First-principles data

BaSrTi2O6 (space group Fm-3m), -3% uniaxial strain along [001] | rigid-ion Morse (force field) | strain energy 5.801 meV atom⁻¹ | stress along the uniaxial loading direction (positive for tension) -5.120 GPa
Zr3S4 (space group Cmmm), -3% biaxial strain in the (100) plane | DFT (PBE) | average volume per atom 19.1 Å^3/atom
Ga2Te2S, sheet, on the lattice of In2Te2S | DFT (PBE) | theoretical E_gap 0.00 eV
CdInTeSe (space group P4/mmm, no. 123), +4.5% uniaxial strain along [110] | DFT (PBEsol) | theoretical E_gap 0.00 eV
Li2BaGa2 (space group I4/mmm) | DFT (PBEsol) (remark: without LO-TO splitting) | maximum zone-center phonon frequency (no LO-TO splitting) 316 cm⁻¹
Hf4WC5 (space group R-3m, no. 166), +1% biaxial strain in the (0001) plane | DFT (PBEsol) | average volume per atom 11.9 Å^3/atom
Cs2HfCl6 (space group Fm-3m, no. 225), +1.5% biaxial strain in the (110) plane | DFT (PBEsol) | crystallographic density D_x 3.875 g/cm3 | mean nearest-neighbor separation 2.704 Å | minimum first-shell distance around Hf 2.439 Å | longest Hf bond length in the first coordination shell 2.443 Å | strain along the (110) plane normal -0.929 %; vs expt.: unstrained Cs2HfCl6 (Fm-3m): density 3.9 g/cm³ (single crystal)
ZrVN2 (space group R-3m, no. 166), on the lattice of ZrTiN2 | r2SCAN meta-GGA | density of states within about 0.2 eV of the Fermi energy 0.513 states/eV per atom | average Fermi velocity 4.399 10⁵ m/s
As2SeTe2 (space group C2/m, no. 12) | PET-OMat-S+D3(BJ) (machine-learned potential) | average volume per atom 25.7 Å^3/atom
GeSnC2 (space group R3m, no. 160) | DFT (PBEsol) | theoretical E_gap 0.00 eV
Sn2BiTaO6 (space group Amm2, no. 38) | MACE-MPA-0 (machine-learned potential) | lowest zone-center optical phonon frequency (negative if imaginary) 47.61 cm⁻¹
WMo3N4 (space group Fmm2, no. 42), -0.8% uniaxial strain along [010] | DFT (PBEsol) | lattice parameter a 5.689 Å | b-axis length 5.647 Å | c lattice constant 9.884 Å | crystallographic density D_x 11.04 g/cm3 | mean nearest-neighbor separation 2.154 Å | minimum first-shell distance around Mo 2.147 Å
CoPdNi (space group P-3m1, no. 164) | DFT (PBEsol) | lattice parameter a 2.587 Å | c lattice constant 12.42 Å | crystallographic density D_x 10.34 g/cm3 | mean nearest-neighbor separation 2.518 Å
Co3Ni5B4 (space group Amm2, no. 38), -2% biaxial strain in the (001) plane | DFT (PBEsol) | density of states within about 0.4 eV of the Fermi energy 0.893 states/eV per atom | spin polarization near E_F -17.22 % | maximum spin magnetic moment on a single atom 0.644 μ_B
Ni8GeSi7 (space group Pm, no. 6), +4.5% uniaxial strain along [100] | DFT (PBEsol) | average volume per atom 12.0 Å^3/atom
Zr7P4O8 (space group P-1, no. 2), +1% uniaxial strain along [010] | SevenNet-0 (machine-learned potential) | strain energy 0.271 meV atom⁻¹ | stress along the uniaxial loading direction (positive for tension) 0.518 GPa
ZrTiS2Se2, sheet, +0.5% uniaxial strain along a shortest lattice vector | DFT (PBE) (remark: doubtful: the gap is so narrow that the bands may be crossed or inverted) | theoretical minimum direct energy gap 0.168 eV
HfWO5 (space group Pm, no. 6) | PET-OMAD-S (machine-learned potential) (remark: without LO-TO splitting) | maximum zone-center phonon frequency (no LO-TO splitting) 889 cm⁻¹
RuNiGeSi (space group P21, no. 4) | PET-OMat-S (machine-learned potential) | average volume per atom 13.0 Å^3/atom
ZrN (space group Fm-3m, no. 225), on the lattice of TiN | MACE-MPA-0 (machine-learned potential) | Voigt–Reuss–Hill shear modulus 213.5 GPa | Hill-averaged Young's modulus 579.6 GPa | elastic modulus C11 1353 GPa | elastic modulus C12 339.1 GPa | elastic modulus C44 108.9 GPa | ν_H 0.357; vs expt.: unstrained ZrN (cubic rocksalt, Fm-3m): shear modulus 157 GPa; unstrained ZrN (fcc, Fm-3m): Young's modulus 510 GPa
WHf3S4Te4 (space group P3m1, no. 156) | rVV10 | crystallographic density D_x 7.509 g/cm3 | mean nearest-neighbor separation 2.726 Å | lattice parameter a 3.589 Å | c lattice constant 26.92 Å | average distance from the Hf site to its 6 nearest neighbors 2.789 Å
rock-salt LiCl (space group Fm-3m) | GW (G0W0 from PBE) | theoretical minimum direct energy gap 9.052 eV; vs expt.: band gap 9.4 eV
Sn2CGe (space group P3m1, no. 156) | DFT-LDA | density of states within about 0.2 eV of the Fermi energy 0.246 states/eV per atom
L12 Fe3Ni, -3.6% biaxial strain in the (111) plane, other dimensions held | DFT (PBE) (remark: doubtful) | average Fermi velocity 2.465 10⁵ m/s